First-principles data

We ran r²SCAN+rVV10 on a (103)-oriented surface of tetragonal BaAgSeF (space group P4/nmm, no. 129) and found that its surface energy is 0.75 J/m2.
When alpha-gallium germanium telluride is calculated with r²SCAN+D4, the static permittivity is 11.7.
When trigonal Ti2SnO6 (space group P-31m, no. 162) (gap: HSE06, wavelength: 193, thickness: 500) is calculated with an independent-particle absorption spectrum (r²SCAN, shifted to HSE06's gap), the calculated height of the onset of absorption above the band gap is 0.71 eV, the refractive index at 193 nm is 2.00 and the birefringence at 193 nm is 0.116.
We ran r²SCAN+U on Sr2CoTeO6 (space group R-3) and found that its lowest optical vibration is 46 cm⁻¹.
We ran DFT (r2SCAN) on Sr2Ir2Cu (space group Immm) and found that its volume is 22.3 Å³/atom.
When Mn2CoAl (space group F-43m) is calculated with DFT (r2SCAN), the net moment is 0.49 μB/atom. Experiment gives Mn2CoAl (F-43m) a saturation moment per atom of 0.515 μB (polycrystal, 5 K, SQUID VSM magnetisation).
When cubic Cu6FeSnS8 (space group F-43m, no. 216) is calculated with DFT (r2SCAN), the largest atomic moment is 3.33 μB, the magnetisation is 0.08 T, the size of the spin polarisation at Fermi level is 45 % and the lead of parallel spins over the best other order is 68 meV per magnetic atom.
When triclinic Li5Mn6O12 (space group P1, no. 1) is calculated with HSE06, on the structure from r²SCAN+U, of the electrons alone, at long wavelengths, the refractive index in HSE06 is 2.108 and the birefringence in HSE06 is 0.589.
We ran r²SCAN+U+rVV10 on AgCr3O8 (space group C2/m) and found that its largest atomic moment is 2.31 μB, its magnetisation is 0.00 T and its lead of parallel spins over the best other order is -4 meV per magnetic atom.
We ran r²SCAN+rVV10, for the best-conducting or the mean polarisation on BiIn2Te3 (space group Immm) (remark: above a zero of ε1 at 1.86 eV that is too damped to count) and found that its energy of the lowest plasmon for the best-conducting or the mean polarisation is 14.48 eV.
We ran linear response in r²SCAN on V3W5 (space group P4/mmm) and found that its electron-phonon coupling λ in r2SCAN is 0.22.
We ran DFT (r2SCAN) on orthorhombic HoCoSn (space group Pnma, no. 62) and found that its volume is 20.6 Å³/atom.
We ran DFT (r2SCAN) on a (010)-oriented surface of orthorhombic Sr2CuGeSi2 (space group Fmmm, no. 69) and found that its work function is 2.23 eV.
We ran r²SCAN+DMFT at 600 K with a fixed double counting on tetragonal HoFe2Ge2 (space group I4/mmm, no. 139) and found that its resistivity's change with a tenth of the assumed scattering rate is 17 % and its paramagnet's electronic thermal conductivity at 600 K by DMFT is 8.4 W/(m K).
When ZnAlAsSe (space group R3m) is calculated with DFT (r2SCAN), the lattice thermal conductivity in its best direction at 300 K by the Boltzmann equation in r2SCAN is 19.25 W/(m K) and the rise in the lattice thermal conductivity in r2SCAN at 300 K with one isotope of each element is 4.52 %.
When tetragonal SrZnCl4 (space group I4_1/a, no. 88) is calculated with r²SCAN+rVV10, the energy of formation is -2.19 eV/atom.